Volume, by material and method

K2NiAs2 (Cmcm). Experiment gives 26.32 Å³/atom (diffraction). Calculations give 26.35 Å³/atom with DFT-r2SCAN, 25.74 Å³/atom with DFT-PBEsol, 26.77 Å³/atom with PBE0, 27.3 Å³/atom with DFT-PBE and 25.66 Å³/atom with r²SCAN+rVV10.

MgSiO3 (Pbca). Measurements give 10.40 Å³/atom (diffraction), 10.41 Å³/atom (diffraction), 10.42 Å³/atom (diffraction) and 10.41 Å³/atom (diffraction). Calculations give 10.39 Å³/atom with DFT-r2SCAN, 10.84 Å³/atom with PET-OMat-S (machine-learned potential), 10.46 Å³/atom with DFT-PBEsol and 10.77 Å³/atom with rigid-ion Morse (force field).

Ca2BN2F (Pnma). In the lab it is 13.91 Å³/atom (diffraction). Calculations give 13.72 Å³/atom with r²SCAN+D4, 13.61 Å³/atom with DFT-PBEsol, 13.95 Å³/atom with DFT-HSE06, 13.84 Å³/atom with DFT-r2SCAN and 13.88 Å³/atom with PET-MAD-S 1.6 (machine-learned potential).

ZrCo6Ge6 (P6/mmm). Measurements give 13.32 Å³/atom (diffraction). Calculations give 12.76 Å³/atom with DFT-PBEsol, 12.89 Å³/atom with WC, 13.29 Å³/atom with DFT-PBE, 12.42 Å³/atom with DFT (LDA) and 12.9 Å³/atom with DFT-r2SCAN.

La5NiRe3O16 (P-1). Experiment gives 12.87 Å³/atom (diffraction). Calculations give 13.14 Å³/atom with PBE+U and 12.87 Å³/atom with r²SCAN+U.

C4H16ClI5N8S4 (P21/c). Measurements give 16.13 Å³/atom (130 K, diffraction). Calculations give 15.95 Å³/atom with r²SCAN+rVV10.

Ba2BS6 (P21/c). In the lab it is 25.32 Å³/atom (296 K, diffraction). Calculations give 25.11 Å³/atom with r²SCAN+rVV10.

Nb3Ir (Pm-3n). Measurements give 16.92 Å³/atom (diffraction). Calculations give 16.67 Å³/atom with DFT-PBEsol, 16.86 Å³/atom with DFT-HSE06, 16.9 Å³/atom with PBE0, 16.4 Å³/atom with DFT (LDA) and 17.21 Å³/atom with DFT-PBE.

CuH2C10O4F12 (P-1). Measurements give 12.02 Å³/atom (100 K, diffraction). Calculations give 11.7 Å³/atom with r²SCAN+D3(BJ)-ATM, 11.63 Å³/atom with optPBE-vdW and 11.15 Å³/atom with r²SCAN+rVV10.

Cs2H2SiP4O14 (P-1). In the lab it is 14.38 Å³/atom (diffraction). Calculations give 14.6 Å³/atom with DFT-r2SCAN.

AgHgSI (Pmma). Experiment gives 29.06 Å³/atom (diffraction). Calculations give 30.49 Å³/atom with DFT-HSE06, 28.87 Å³/atom with AM05, 28.69 Å³/atom with r²SCAN+rVV10, 30.78 Å³/atom with DFT-PBE and 29.87 Å³/atom with DFT-r2SCAN.

Th3Ge2 (P4/mbm). Measurements give 26.51 Å³/atom (diffraction). Calculations give 26.82 Å³/atom with SevenNet-l3i5 (machine-learned potential), 26.28 Å³/atom with r²SCAN+rVV10, 26.6 Å³/atom with DFT-PBE, 25.54 Å³/atom with DFT-PBEsol and 26.62 Å³/atom with DFT-r2SCAN.